DFT (r2SCAN) predicts that Sc2HfZrP4 in P2/m has a states at Fermi level with spin-orbit coupling of 0.37 per eV per atom and a cohesive energy with spin-orbit coupling of 5.75 eV/atom.
DFT (r2SCAN) predicts that Mg7Al10 in R-3m has a unscreened plasma energy of free electrons of 5.23 eV, a least unscreened plasma energy over polarisations of 4.52 eV, a lowest plasmon of 13.37 eV, a plasmonic quality −ε1/ε2 at 633 nm of 1.2, a sunlight absorbed by an opaque piece of 19 % and a daylight through a 10 nm film of 12 %.
r²SCAN shifted to the HSE06 gap predicts that Cd2Zn2SF6 in Fd-3m has an onset of direct absorption at 10 per μm of 6.51 eV, a direct absorption at 589 nm of 0.00 per μm and an efficiency of an ideal solar cell 0.5 μm thick by direct absorption of 0.0 %.
r²SCAN+U predicts that Ba2 O13 Ti6 in #12 (remark: One compound that might be among its lowest competing phases, BaTi7O14 (from the Materials Project, space group P-1, with 88 atoms in its primitive cell), went uncalculated, so the energy above the hull may be too low) has an energy above hull of 0.0 meV/atom.
DFT (r2SCAN) predicts that Al1 Hf6 Zn5 in #71 has an electrons per atom (filled shells, Hf 5d) of 3.5, a band centre from the Fermi level (filled shells, Hf 5d) of -2.27 eV, an electrons per atom (filled shells, Zn 3d) of 9.9, a band centre from the Fermi level (filled shells, Zn 3d) of -7.69 eV, an electrons per atom (filled shells, Al 3p) of 2.7 and a band centre from the Fermi level (filled shells, Al 3p) of -3.08 eV.
DFT (r2SCAN) gives N2 S1 Sb1 Zr4 in #187 a plasma frequency of 3.83 eV, a rms Fermi velocity of 5.45 ×10⁵ m/s, a resistivity times mean free path of 19.6 ×10⁻¹⁶ Ω m², a lowest plasma frequency of 3.00 eV, a highest plasma frequency of 4.18 eV and a resistivity times mean free path along best axis of 16.4 ×10⁻¹⁶ Ω m².
r²SCAN+rVV10 predicts that C₁₈H₁₄Cl₄N₂O₆ in #2 has an elastic constant (C44) of 9.2 GPa, an elastic constant (C55) of 15.7 GPa, an elastic constant (C66) of 16.1 GPa, an elastic constant (C14) of 5.3 GPa, an elastic constant (C15) of -13.2 GPa and an elastic constant (C16) of -6.1 GPa.
r²SCAN shifted to the HSE06 gap+SOC predicts that I4 Pb1 Sn1 in #12 has a refractive index at 589 nm (perpendicular to the bc plane) of 2.87, a refractive index at 589 nm (along b) of 3.10 and a refractive index at 589 nm (along c) of 3.14.